* hexagonal tungsten carbide (P-6m2), biaxially strained by -4.5% in the (0001) plane: PBE volume 9.8 Å³ per atom [lab value: unstrained WC (P-6m2): volume = 10.32 Å³/atom (diffraction)]
* monoclinic FeBi2TiO6 (C2/m): PBEsol volume 11.7 Å³ per atom